DFT results

| Formula | Symmetry | Case | Method | Remark | Result | lab value |
|---|---|---|---|---|---|---|
| CaBe₂Te₃ | Imm2 | - | HSE06 hybrid DFT | - | net spin moment 0.00 Bohr magnetons per atom | - |
| Zr₃RhO | Cmcm | - | r2SCAN meta-GGA | - | net spin moment 0.00 Bohr magnetons per atom | - |
| Y₃Mg₂Pd₃ | P6₃/mcm | - | r2SCAN meta-GGA | - | theoretical density 6.07 g/cm3; energy above the lowest-energy combination of other phases 19 meV per atom; cohesive energy per atom 4.24 eV/atom; electronic density of states at the Fermi level N(EF) 0.70 per eV per atom | - |
| Cu₂ZnSiSe₃S | P1 | - | HSE06 hybrid DFT | - | calculated smallest direct gap 2.19 eV; calculated E_gap with SO coupling 2.16 eV | - |
| CrB₂ | R3̄m | - | r2SCAN meta-GGA | - | shear elastic modulus 251 GPa; modulus of elasticity in tension 582 GPa | CrB2 (P6/mmm): shear modulus = 175 GPa (single crystal, 300 K, rectangular parallelepiped resonance), Young's modulus = 540 GPa |
| Sr₂EuSbO₆ | P2₁/c | (101̄) slab | r2SCAN meta-GGA | - | surface formation energy 1.18 J/m^2 | - |
| Mg30MnCrO32 | P4/mmm | - | r²SCAN+U | the magnetic order is undecided | largest local moment 4.20 Bohr magnetons; magnetisation μ0M 0.17 T; magnetic energy difference ΔE = E_other − EFM (lowest-energy other order) 0.0 meV per magnetic atom | - |
| Mg₃ZnN | Pm3̄m | - | r2SCAN meta-GGA | - | bulk modulus K 79 GPa | - |
| ordered Hf₀.₇₅Zr₀.₂₅O₂ | I4̄2m | - | HSE06 hybrid DFT | - | calculated band gap 6.15 eV | - |
| Ca5VN5 | Pbcm | - | r2SCAN meta-GGA | - | shear elastic modulus 55 GPa; modulus of elasticity in tension 141 GPa | - |
| Sr₃Pt₃Si | Pmmn | - | r2SCAN meta-GGA | - | width of the spectral range with hyperbolic behavior 0.00 eV; CIELAB chroma 5; CIELAB L* 74; a* 5; b* -1; smallest principal plasma frequency ħω_p 1.92 eV | - |
| A-site-ordered perovskite SrCu₃Sn₄O₁₂ | - | - | r²SCAN+U, with HSE06's ε∞ | - | maximum phonon frequency ω_max at Γ (with NAC) 714 cm-1 | - |
| CdInAlSe₄ | I4̄ | - | r²SCAN+rVV10 | - | calculated smallest direct gap 1.91 eV | - |
| TiTe₅ | Cmcm | - | optB86b-vdW | - | theoretical density 6.04 g/cm3; energy above the lowest-energy combination of other phases 6 meV per atom; electronic density of states at the Fermi level N(EF) 0.21 per eV per atom | - |
| AgScS2 | P-3m1 | - | r2SCAN meta-GGA | - | theoretical density 4.67 g/cm3; energy above the lowest-energy combination of other phases -4 meV per atom; cohesive energy per atom 4.61 eV/atom | - |
| MgCdSn₂As₄ | I4̄ | - | r2SCAN meta-GGA | - | net spin moment 0.00 Bohr magnetons per atom | - |
| CsSnS3 | P-1 | - | r²SCAN+rVV10 | - | theoretical density 3.83 g/cm3; energy above the lowest-energy combination of other phases -13 meV per atom; cohesive energy per atom 3.57 eV/atom | density = 3.78 g/cm³ (triclinic, single crystal, calculated from X-ray cell) |
| cubic perovskite TlCdF₃ | - | - | r2SCAN meta-GGA | - | net spin moment 0.00 Bohr magnetons per atom | - |
| BaAuSn | Imm2 | - | r2SCAN meta-GGA | - | shear elastic modulus 26 GPa; modulus of elasticity in tension 66 GPa | - |
| LaAu₃Si₂ | C2/m | - | r²SCAN, for the best-conducting or the mean polarisation | - | lowest plasmon energy (best-conducting or mean polarization) 13.69 eV | - |
| Sc₇Ge₂Te₂ | Imm2 | - | r²SCAN+rVV10 | - | shear elastic modulus 44 GPa; modulus of elasticity in tension 111 GPa | - |
| Zr2RhCu | Fm-3m | - | r²SCAN+rVV10 | - | net spin moment 0.00 Bohr magnetons per atom | - |
| spinel CdSc₂S₄ | - | - | r2SCAN meta-GGA | - | average volume per atom 22.3 Å^3/atom | - |
| LaMoO₃ | Pnma | temperature: 300, mass of: La, mass: 88.9 | Boltzmann equation in r²SCAN+U, with La's mass set to 88.9 | without scattering by spins | b-axis lattice thermal conductivity κl at T = 300 K from Boltzmann transport theory in r2SCAN+U, with one element assigned a different mass 5.38 W/(m K); c-axis lattice thermal conductivity at 300 K from the Boltzmann transport equation in r2SCAN+U with the atomic mass of one element modified 5.79 W/(m K) | - |
| Li₂Mn₃(BO₃)₃ | P1̄ | - | r²SCAN+U | - | theoretical density 3.32 g/cm3; energy above the lowest-energy combination of other phases 48 meV per atom | - |
| SrW2O6 | C2/m | - | r²SCAN+U | - | calculated smallest direct gap 2.01 eV | - |
| beta-Zn3(PO4)2 | P21/c | - | r²SCAN+rVV10 | - | calculated band gap 4.00 eV | - |
| CePa2O7 | Immm | - | HSE06 hybrid DFT | - | calculated smallest direct gap 2.40 eV | - |
| LaNiAl₆ | P4/mmm | - | r2SCAN meta-GGA | - | spin polarization of the current (negative for minority spin) 0.00 %; minimum plasma energy ħω_p over all directions 3.55 eV; max. eigenvalue of the ωp tensor 4.50 eV; bulk resistivity times mean free path, ρ0λ 23.2 10⁻¹⁶ Ω m²; resistivity × electron MFP, best axis 21.4 10⁻¹⁶ Ω m²; ρ × λ (worst-case axis) 27.9 10⁻¹⁶ Ω m² | - |
| HfTaN | P3m1 | - | r2SCAN meta-GGA | - | E_form -1.20 eV/atom | - |
| BaZnAsF | P4/nmm | temperature: 300 | Boltzmann equation in PET-MAD, on a structure that the potential relaxed and DFT didn't | - | fractional contribution of the wave-like channel to κph at T = 300 K from the BTE using a machine-learning potential (MLP) 2.89 %; relative contribution of four-phonon processes to the scattering of heat-carrying modes at 300 K, from the Boltzmann transport equation with a machine-learned potential 7.6 %; phonon mean free path at 50% cumulative lattice thermal conductivity at 300 K (BTE, machine-learning potential) 20.3 nm; MLIP lattice thermal conductivity in the a direction at 300 K from the phonon BTE 4.76 W/(m K); κL along b at 300 K (BTE, MLIP) 4.76 W/(m K); c-axis lattice thermal conductivity at 300 K from the Boltzmann transport equation with a machine-learned potential 2.58 W/(m K) | - |
| TmTe₅ | Cmcm | (021) slab | r²SCAN+rVV10 | - | surface formation energy 0.28 J/m^2 | - |